We ran DFT-LDA on HfWO5 (Pmn21, #31) and found that its longest distance from W to its first shell of neighbours is 2.086 Å. When CsMnP (P4/nmm) (spins ferromagnetic) is calculated with MS2 (remark: doubtful: it includes the strain energy of another functional's geometry), the formation energy is -0.34 eV/atom. When high-temperature hexagonal cesium copper trichloride is calculated with GGA-PBE, the density of states within about 0.2 eV of the Fermi level is 0.817 states/eV per atom, the spin polarisation near the Fermi level is -98.50 % and the largest spin moment on one atom is 0.531 μB. When CsCuCl3 (phase not stated) is measured, the ordered moment is 0.58 μB (for Cu, 4.2 K, neutron diffraction). We ran DFT-LDA on orthorhombic ZnGeN2 (Pna21) (+4.5% biaxial strain in the (001) plane) and found that its computed band gap is 1.57 eV. Experiment gives unstrained ZnGeN2 (Pna21) a band gap of 3.3 eV (approximate value). When PrBiTe2Cl2 (P4mm) is calculated with GGA-PBEsol, the largest spin moment on one atom is 2.038 μB. We ran GGA-PBE on Pb2SSe (R3m) and found that its lowest optical phonon at the zone centre (negative if imaginary) is 14.89 cm⁻¹. When SnSiGe2 (R3m, #160) (+3% equibiaxial strain in (0001)) is calculated with DFT-LDA, the density of states within about 0.2 eV of the Fermi level is 0.081 states/eV per atom, the energy relative to the unstrained cell is 19.46 meV/atom and the mean in-plane stress, positive in tension is 4.117 GPa. When Ba2PbGeF12 (C2/m, #12) is calculated with PET-MAD-S 1.6 (machine-learned potential), the lowest optical phonon at the zone centre (negative if imaginary) is -64.38 cm⁻¹. When Bi2Al4O9 (Pbam) (+1% biaxial strain in the (001) plane) is calculated with PET-OMAD-S (machine-learned potential), the energy relative to the unstrained cell is 2.003 meV/atom and the mean in-plane stress, positive in tension is 2.359 GPa. When BeCd2HgTe4 (Pmm2, #25) is calculated with WC, the hole mass (harmonic mean over directions) is 0.159 m_e. When indium(III) sulfide (R-3m, #166) (under uniaxial strain of +2% in the [1-100] direction) is calculated with PET-OMat-S+D3(BJ) (machine-learned potential), the volume is 22.3 Å³/atom. Experiment gives unstrained In2S3 (R-3c) a volume of 21.83 Å³/atom (diffraction). When PbCd3Se2Te2 (Cm) is calculated with HSE06@PBE, the computed band gap is 1.43 eV. We ran GGA-PBEsol on TaMoN2 (P-3m1) (-1.6% biaxial strain in the (10-10) plane) and found that its lattice constant c is 5.639 Å, its density is 12.68 g/cm³, its mean distance to the nearest neighbour is 2.164 Å, its shortest distance from Ta to its first shell of neighbours is 2.179 Å, its longest distance from Ta to its first shell of neighbours is 2.183 Å and its strain normal to the (10-10) plane is 1.320 %. When CoPd2NiGe4 (Pm, #6) is calculated with AM05 (remark: doubtful: it includes the strain energy of another functional's geometry), the formation energy is -0.38 eV/atom. When YFeS3 (Pm-3m, #221) is calculated with GGA-PBEsol (remark: doubtful), the largest spin moment on one atom is 2.240 μB. When GeNbCSn (Pmm2) is calculated with MACE-MPA-0 (machine-learned potential) (remark: doubtful: it relaxed to a cell whose proportions differ from the given one's by over 8%), the lowest optical phonon at the zone centre (negative if imaginary) is 43.62 cm⁻¹.